Computed values

crystal & space group & case & observed & functional & remark & result \\
\hline
Ba1 S3 Ta1 & P6$_3$/mmc & - & - & GGA-PBEsol & - & E$_{form}$ -1.57 eV/atom \\
BaCa2RuO5 & Immm & - & - & r²SCAN & - & net magnetic moment μ 0.00 μB per atom \\
KLaTiO4 & P4/nmm & - & band gap 4.09 eV (powder) & G0W0 from r2SCAN & - & calculated G0W0 band gap 4.71 eV \\
delafossite CuInO$_2$ & - & gap: HSE06, wavelength: 589, thickness: 500 & - & r2SCAN with independent particles and HSE06's gap, at 589 nm & - & sub-direct-gap refractive index n(589 nm) 2.15; double refraction at 589 nm (if that is longer than the direct-gap wavelength) 0.195 \\
(110)-oriented Cr1 Re1 Ta2 surface & Fm$\bar{3}$m & - & - & r²SCAN & - & surface energy σ 2.94 J/m² \\
Ba3 O4 Zn1 & Pnma & - & - & HSE & - & calculated min. direct gap 4.35 eV; calculated E$_{gap}$ with SO coupling 4.34 eV \\
CaTi2SnO6 & Amm2 & (001) surface & - & r²SCAN & may be polar & surface energy σ 1.07 J/m² \\
(001)-oriented Sn1 V1 Zr1 surface & I4/mmm & - & - & r²SCAN & - & surface energy σ 1.30 J/m² \\
Ag2 Al7 B1 Ga2 S16 & C2 & - & - & HSE & - & cell volume per atom 21.1 Å^3/atom \\
L12 VPd$_3$ & - & - & VPd3 (I4/mmm): shear modulus 75.5 GPa (ultrasonic sound velocities at 10 MHz) & r²SCAN & - & shear elastic modulus 82 GPa; modulus of elasticity 214 GPa \\
Mo1 O6 Y3 & R$\bar{3}$ & - & - & HSE & - & calculated band gap 3.22 eV \\
Co2 Ge1 Li1 & Fm$\bar{3}$m & - & volume 11.41 Å³/atom (diffraction) & r²SCAN & - & cell volume per atom 10.8 Å^3/atom \\
Fe3Ni12Ge & Im-3m & - & - & r²SCAN & - & E$_{form}$ -0.14 eV/atom \\
Ag1 Cl4 Li1 & C2/c & scheme: MBD-FI, parts: layers & - & HSE06+TS (on r2SCAN+D4's structures) & unreliable with an alkali metal & exfoliation energy from HSE06 with the Tkatchenko–Scheffler correction 16.1 meV Å⁻² \\
LuCl3 & P63/mmc & - & LuCl3 (C2/m): formation enthalpy -925.9 kJ/mol & r2SCAN+rVV10 & - & E$_{form}$ -2.50 eV/atom \\
(100)-oriented Au1 Hf2 Pd2 surface & Cmcm & - & - & r²SCAN & - & surface energy σ 1.90 J/m² \\